Simulation summary

Co-Ag compound CoAg in #123 | SCAN | magnetic moment per atom 0.95 μB/atom
spinel Sc₂MnS₄, uniaxial [001] strain of +1.6% | AM05+U | magnetic moment per atom 0.71 μB/atom
Mo6NiSe8 in R-3 | PBE | magnetic moment per atom 0.03 μB/atom
Gd-Sn compound GdSn₃ in #123 | PBE | magnetic moment per atom 0.00 μB/atom
CoNi2Cu4 in Imm2, +2.25% uniaxial strain along [010], other dimensions held | PBE | magnetic moment per atom 0.33 μB/atom
Gd-Mn-Co-Pb compound Gd₂MnCoPb₂ in #115 | r²SCAN | magnetic moment per atom 3.34 μB/atom
Ba2CoMoO6 in Fm-3m | vdW-DF-cx (remark: not the ground state) | magnetic moment per atom 0.30 μB/atom
ZrVF₆ (zirconium vanadium fluoride) in #225 | PW91 | magnetic moment per atom 0.38 μB/atom
iron platinum (FePt) in #187 | PW91 | magnetic moment per atom 1.60 μB/atom [expt.: FePt (P4/mmm): net moment 1.7 μB/atom]
Sr2RuTiO6 in P4/mmm | PBEsol (remark: doubtful) | magnetic moment per atom 0.06 μB/atom
Ba₂LaMnO₅ (barium lanthanum manganese oxide) in #4 | PBE+U | magnetic moment per atom 0.44 μB/atom
C14 Laves phase NbFe₂ in #194 | PBEsol (remark: doubtful) | magnetic moment per atom 0.14 μB/atom
LiFeSiO4 in Pnma | r²SCAN | magnetic moment per atom 0.00 μB/atom
Nb₂MnRu₅C₂ (niobium manganese ruthenium carbide) in #127 | PBE | magnetic moment per atom 0.00 μB/atom
Ca-Fe-Mo-Bi compound Ca₂FeMoBi₄ in #115 | MS2 | magnetic moment per atom 0.39 μB/atom
AgCrVO₄ (silver chromium vanadium oxide) in #63 | r²SCAN | magnetic moment per atom 0.57 μB/atom